crystal & space group & expt. & method & result \\
\hline
Zr$_2$OsTe$_2$ & P6$_3$/mmc & - & r2SCAN+rVV10 & crystal density 8.05 g/cc; energy relative to the most stable decomposition products 489 meV per atom; cohesive energy E$_c$ 5.51 eV atom⁻¹; total DOS at the Fermi energy 0.43 per eV per atom \\
Cs$_2$ThAs$_2$ & Ibam & - & r2SCAN+rVV10 & computed band gap E$_g$ 1.3 eV \\
Rb$_2$Fe$_2$OCl$_6$ & R$\bar{3}$m & - & r2SCAN+U & ΔH$_f$ -1.6 eV atom⁻¹ \\
MgAlF$_5$ & Immm & - & hybrid DFT (HSE06) & computed band gap E$_g$ 9.3 eV \\
Na$_3$BO$_3$ & P6$_3$/m & - & DFT (PBE) & bulk modulus B 46 GPa \\
Li6Mn4O7 & R3 & - & DFT (r2SCAN) & net magnetization 0.0 μB per atom \\
NiSi$_2$ & Fm$\bar{3}$m & - & r2SCAN+rVV10 & elastic shear modulus 58 GPa; elastic modulus 156 GPa \\
TcCl4 & P2/c & TcCl4 (Pbca): volume = 24.69 Å³/atom (diffraction) & r2SCAN+rVV10 & cell volume per atom 24 Å3/atom \\
KHCO2 & Cmcm & - & DFT (r2SCAN) & cell volume per atom 14 Å3/atom \\
Mn3Al4Cr2O12 & I41/amd & - & r2SCAN+U & cell volume per atom 10 Å3/atom \\
MgMn$_3$Ni$_4$ & Im$\bar{3}$m & - & DFT (r2SCAN) & net magnetization 1.8 μB per atom \\
PdVO$_4$ & I4$_1$md & - & r2SCAN+rVV10 & crystal density 6.03 g/cc; energy relative to the most stable decomposition products 60 meV per atom; cohesive energy E$_c$ 5.09 eV atom⁻¹ \\